DFT results

With r2SCAN, we obtain for Mg2AsF in Pmmn, No. 59 an atomic volume of 16.6 Å^3/atom.
With r2SCAN, we obtain for Th2B2C3 in Pnnm, No. 58 a calculated density of 9.02 g/cm³, an energy above the convex hull of competing phases of -23 meV per atom, an atomization energy per atom of 7.27 eV per atom and an electronic DOS g(EF) of 0.18 per eV per atom.
Calculations on SrGa2Se4 (strontium selenogallate) in Cccm, No. 66 with r2SCAN yield a bulk modulus of 33 GPa.
Calculations on wolframite-type scandium tantalate in P2/c, No. 13 with r2SCAN, under hydrostatic pressure yield a bulk modulus under hydrostatic pressure of 189 GPa.
With HSE06, we obtain for BaCu2O2 in I41/amd a calculated smallest direct band-gap energy Eg,dir of 2.58 eV.
With r2SCAN, we obtain for Rb2VF6 in I4/mmm an atomic volume of 17.2 Å^3/atom.
With r2SCAN, we obtain for potassium lead fluoride (K2PbF4) in P2_1/c, No. 14 a calculated density of 4.38 g/cm³, an energy above the convex hull of competing phases of 28 meV per atom and an atomization energy per atom of 3.89 eV per atom.
With r2SCAN+U, we obtain for copper iron iodide (Cu2FeI4) in I-42m, No. 121 a bulk modulus of 21 GPa.
With r2SCAN, we obtain for barium tetragermanate-type BaSi4O9 in P321, No. 150 a calculated density of 3.98 g/cm³, an energy above the convex hull of competing phases of 30 meV per atom and an atomization energy per atom of 6.39 eV per atom.
With r2SCAN, we obtain for Fe5Si3 in P63/mcm a heat of formation of -0.24 eV per atom. As measured, Fe5Si3 (P63/mcm) has a formation enthalpy of -245 kJ/mol (298 K).
With r2SCAN, we obtain for the Zr-Pt-Bi compound Zr6PtBi2 in P-62m, No. 189 a calculated density of 9.40 g/cm³, an energy above the convex hull of competing phases of -55 meV per atom, an atomization energy per atom of 5.54 eV per atom and an electronic DOS g(EF) of 0.63 per eV per atom.
With spin-polarised G₀W₀@r2SCAN+U, we obtain for magnesium nickel oxide (Mg3NiO4) in R-3m, No. 166 (start: r²SCAN+U) an E(lowest empty d) − E_CBM (G0W0, r2SCAN+U starting point) of 0.00 eV.
Calculations on B2 RuSc in Pm-3m, No. 221 with revTPSS yield a heat of formation of -0.48 eV per atom. In experiments on RuSc (Pm-3m), the formation enthalpy is -89 kJ/mol (powder, direct synthesis calorimetry).
With r2SCAN, we obtain for calcium lutetium manganese silicide (CaLuMn4Si4) in P4/mmm, No. 123 a calculated density of 5.41 g/cm³, an energy above the convex hull of competing phases of 19 meV per atom, an atomization energy per atom of 4.33 eV per atom and an electronic DOS g(EF) of 0.55 per eV per atom.
With r2SCAN, we obtain for titanium molybdenum carbide (Ti4MoC5) in I4/m, No. 87 an atomic volume of 10.1 Å^3/atom.
With r2SCAN, we obtain for the Ni-Rh-Zn compound NiRh3Zn4 in P4/mmm, No. 123 a bulk modulus of 189 GPa.
With r2SCAN, we obtain for rutile ZnF2 in P42/mnm a calculated density of 4.96 g/cm³, an energy above the convex hull of competing phases of -2559 meV per atom and an atomization energy per atom of 3.67 eV per atom. Experimentally, it has a density of 4.95 g/cm³ (298 K) and a cohesive energy of 3.63 eV per atom (heats of formation).
With r2SCAN, we obtain for the Ti-Mn-Ga compound TiMn2Ga5 in I4/mmm, No. 139 a calculated density of 7.24 g/cm³, an energy above the convex hull of competing phases of 10 meV per atom, an atomization energy per atom of 3.47 eV per atom and an electronic DOS g(EF) of 0.31 per eV per atom.
With r2SCAN, we obtain for InLiAs2O7 in C2, No. 5 a calculated smallest direct band-gap energy Eg,dir of 3.69 eV.
Calculations on the (001) surface of Zr3TaSi2 in Fmm2 with r2SCAN yield a γ_surf of 2.47 J/m^2.
With r2SCAN, we obtain for zinc beryllium selenide (ZnBe3Se4) in I-42m, No. 121 a heat of formation of -0.90 eV per atom.
Calculations on GaAsO4 in C2221 with HSE06 yield a calculated smallest direct band-gap energy Eg,dir of 5.44 eV.
With r2SCAN, we obtain for the Mg-Fe-Ir compound MgFeIr in P4mm, No. 99 a heat of formation of -0.17 eV per atom.
Calculations on lanthanum titanium oxide (La5Ti2O12) in C2/m, No. 12 with r2SCAN (remark: the magnetic order is undecided) yield a largest atom-resolved magnetic moment of 0.11 Bohr magnetons, a volume magnetization μ0M of 0.04 T, an abs((N_↑ − N_↓)/(N_↑ + N_↓)) at EF of 92 % and an energy gain of the FM state over the most stable alternative spin configuration of 3 meV per magnetic atom.